When Al vacancy in Ga2AlSb3 [I-4m2] is calculated with r²SCAN+rVV10 with HSE06 band edges, the no. of unpaired electrons for defect charge -2 is 1 and the no. of unpaired electrons for defect charge -3 is 0.00.
When Ba$_{2}$SrPt [Cmcm, orthorhombic] is calculated with r²SCAN+rVV10, the cell volume per atom is 41.5 A^3/atom.
When a (10$\bar{1}$1)-oriented Sr$_{3}$ScCrO$_{6}$ surface [R$\bar{3}$c, rhombohedral] (terminated by half a layer of Cr over O, from the bulk band edges) is calculated with r²SCAN+U, the electron affinity χ is 0.58 eV.
We ran r²SCAN on a neutral Sr vacancy in SrHgPb [P63mc] (Sr-rich) and found that its ΔE$_{f}$ without atomic relaxation is 2.37 eV.
When a neutral Zr vacancy defect (Vac$_\text{Zr}$) in HfZr$_{5}$ [P6/mmm, hexagonal] (Wyckoff site 4h, x = 1/3, y = 2/3, z = 0.25, Zr-rich growth) is calculated with r²SCAN, the ΔE$_{f}$ without atomic relaxation is 2.44 eV and the change in total magnetization is 0.0 μB.
We ran r²SCAN+rVV10 with HSE06 band edges on the Br self-interstitial (Br$_\text{i}$) in potassium hexabromoselenate(IV) [P4/mnc, tetragonal] and found that its no-phonon line energy for hole trapping by the defect in charge state -1 is 2.00 eV, its E$_{rel}$ (h⁺ capture at q = -1) is 0.91 eV, its PL peak position for radiative hole capture by the -1 charge state is 1.09 eV and its FWHM at 300 K of the luminescence from hole capture by a centre of charge -1 is 0.51 eV.
We ran CCSD(T) embedded in RPA+ on Vac$_\text{In}$-mediated Be$_\text{In}$ diffusion in bixbyite indium sesquioxide (q=-4) (remark: The guest and the vacancy have formal charges of one sign, so they may repel, and be kept together only by the definition; this method missed its lab check) and found that its migration energy E$_{m}$ for 3D transport is 2.04 eV.
We ran HSE06 on a (100)-oriented Gd$_{3}$ONSe$_{2}$ surface [C2/m, monoclinic] (terminated by Se over Gd, from the bulk band edges) and found that its VBM depth below vacuum is 6.90 eV.
Measurements on Mg4Nb2O9 (P-3c1) find a volume of 10.79 Å³/atom (diffraction). We ran r²SCAN on Mg4Nb2O9 [P-3c1] and found that its cell volume per atom is 10.8 A^3/atom.
We ran r²SCAN with HSE06 band edges on Zn on Se's site in Zn3BeSe4 [I-42m] and found that its no-phonon line energy for hole trapping by the defect in charge state 0 is 1.57 eV, its E$_{rel}$ (h⁺ capture at q = 0) is 0.79 eV, its mean phonon energy E$_{ph}$ for capture of a hole by the 0 charge state is 21 meV, its classical barrier for nonradiative hole capture in charge state 0 is 0.20 eV, its PL peak position for radiative hole capture by the 0 charge state is 0.79 eV and its FWHM at 300 K of the luminescence from hole capture by a centre of charge 0 is 0.49 eV.
When the (110) surface of Ca2Ru3O8 [C2/m] (ending in O over O and Ca, from the bulk band edges) is calculated with HSE06, the VBM depth below vacuum is 5.43 eV.
We ran r²SCAN on a neutral Te vacancy defect (Vac$_\text{Te}$) in Zn$_{4}$TeSe$_{2}$S [I$\bar{4}$2m, tetragonal] (Te-rich conditions) and found that its ΔE$_{f}$ without atomic relaxation is 4.32 eV and its change in total magnetization is 0.0 μB.
When a (010)-oriented Sr$_{2}$InTaO$_{6}$ surface [P2$_{1}$/c, monoclinic] (terminated by O over O and SrO, from the bulk band edges) is calculated with HSE06, the VBM depth below vacuum is 7.59 eV.
When Ti substituting for Hf (Ti$_\text{Hf}$) in monoclinic hafnium dioxide is calculated with r²SCAN, the transition level ε(0/-) measured from the VBM is 3.33 eV and the transition level ε(-/2-) measured from the VBM is 4.45 eV.
We ran r²SCAN with HSE06 band edges on Sr vacancy in Sr2Zn2O2SeS [P3m1] (site 1b at 1/3 2/3 0.49) and found that its no. of unpaired electrons for defect charge -1 is 1 and its no. of unpaired electrons for defect charge -2 is 0.00.
We ran DD-RSH-CAM on an interstitial H atom (H$_\text{i}$) in Bi$_{2}$OS$_{2}$ [P4/nmm, tetragonal] and found that its transition level ε(+/0) measured from the VBM is 1.17 eV and its transition level ε(+/0) measured down from the CBM is 0.00 eV.